CaLa2MnO6 [R-3, No. 148] was studied in r2SCAN, where its average volume per atom equals 13 Å³ per atom.

La2TiZnTa2O2 [P-4m2] was studied in HSE06, where its average volume per atom equals 21 Å³ per atom.

Within r2SCAN, Sc2GeS [P3m1, No. 156] is found to have an average volume per atom of 20 Å³ per atom.

SrPbZn2O2S2 [P3m1, No. 156] (+2.4% uniaxial deformation along [11-20]) was studied in r2SCAN+rVV10, where its average volume per atom equals 19 Å³ per atom.

Within PET-OMAD-S+D3(BJ) (machine-learned potential), PbCd2ZnSe4 [P1, No. 1] is found to have an average volume per atom of 25 Å³ per atom.

Within PET-MAD-S 1.6 (machine-learned potential), CuIn5 [P4/mmm] (-3% biaxial strain in the (100) plane) is found to have an average volume per atom of 23 Å³ per atom.

Within rigid-ion Morse (force field), SrMg3Ge8O20 [Pm, No. 6] is found to have an average volume per atom of 11 Å³ per atom.

Within PET-OMat-S+D3(BJ) (machine-learned potential), Ba2SrCaS4 [P2/m, No. 10] is found to have an average volume per atom of 28 Å³ per atom.

Within PBEsol, In2AlNAs2 [P-3m1, No. 164] is found to have an average volume per atom of 18 Å³ per atom.

calcite-type iron borate [R-3c, No. 167] (+1% uniaxial deformation along [0001]) was studied in PBEsol, where its average volume per atom equals 9 Å³ per atom. In the lab, unstrained FeBO3 (R-3c) shows a volume of 8.95 Å³/atom (diffraction).

Within r2SCAN+D3(BJ), HgS (mercury sulfide) [P3_121, No. 152] is found to have an average volume per atom of 21 Å³ per atom. As measured, HgS (P3121) has a volume of 23.55 Å³/atom (diffraction).

Within r2SCAN+D3(BJ), Cu3Cd2AsO6 [C2/m, No. 12] is found to have an average volume per atom of 13 Å³ per atom.

Within r2SCAN+D3(BJ), C4H5N3O2 [P1, No. 1] (P = 3 GPa) is found to have an average volume per atom of 8 Å³ per atom. As measured, C4H5N3O2 (P1) at ambient pressure has a volume of 9.69 Å³/atom (105 K, diffraction).

Be4Hg3S6Se [R3m, No. 160] was studied in PBEsol, where its average volume per atom equals 19 Å³ per atom.

Within MACE-MPA-0 (machine-learned potential), RuFe2ZnC [P4/mmm, No. 123] (P = 15 GPa) is found to have an average volume per atom of 11 Å³ per atom.

Within r2SCAN, In4GaAlN3As3 [Cm, No. 8] (P = 5 GPa) is found to have an average volume per atom of 19 Å³ per atom.

MgCd2ZnTe4 [R3m, No. 160] (biaxially strained by -0.75% in the (0001) plane) was studied in PBEsol, where its average volume per atom equals 32 Å³ per atom.

Within MACE-MPA-0 (machine-learned potential), MoPt3 [Pmmn, No. 59] is found to have an average volume per atom of 15 Å³ per atom.

Pd2Sb [Cmc21] was studied in HSE06, where its average volume per atom equals 17 Å³ per atom.

Within r2SCAN, V6ReMn [Cmmm, No. 65] is found to have an average volume per atom of 13 Å³ per atom.

WN [P63mc] (-0.8% biaxial strain in the (0001) plane) was studied in PBEsol, where its average volume per atom equals 10 Å³ per atom. In the lab, unstrained WN (P-6m2) shows a volume of 10.23 Å³/atom (diffraction).

Within PET-OMAD-S (machine-learned potential), InGa5P2As4 [Pm] (+2.4% biaxial strain in the (001) plane) is found to have an average volume per atom of 23 Å³ per atom.

Within PET-MAD-S 1.6 (machine-learned potential), Cd5HgSSe5 [P3m1] is found to have an average volume per atom of 28 Å³ per atom.

Cu2GaAlTe2Se2 [C2, No. 5] was studied in MACE-MPA-0+D3(BJ) (machine-learned potential), where its average volume per atom equals 24 Å³ per atom.

COS (carbonyl sulfide) [R3m, No. 160] was studied in r2SCAN+D3(BJ), where its average volume per atom equals 21 Å³ per atom.

Within rVV10, C5H4N2O3S2 [P-1, No. 2] is found to have an average volume per atom of 11 Å³ per atom. Experiment gives it a volume of 11.38 Å³/atom (293 K, diffraction).

Within LDA, MnFe3Ga4 [P4/mmm, No. 123] is found to have an average volume per atom of 11 Å³ per atom.

Mg2CoCu3O6 [Pm, No. 6] (moments aligned in the same direction) was studied in PBEsol, where its average volume per atom equals 10 Å³ per atom.

Li2Lu2Pd2SiGe [R3m, No. 160] was studied in PBEsol, where its average volume per atom equals 16 Å³ per atom.

ScInO3 [P63/mmc] was studied in LDA, where its average volume per atom equals 12 Å³ per atom.

Within PET-OMat-S+D3(BJ) (machine-learned potential), Sr3PbS4 [P4/mmm, No. 123] is found to have an average volume per atom of 27 Å³ per atom.

Within MACE-MPA-0+D3(BJ) (machine-learned potential), Kr [R-3m] is found to have an average volume per atom of 50 Å³ per atom.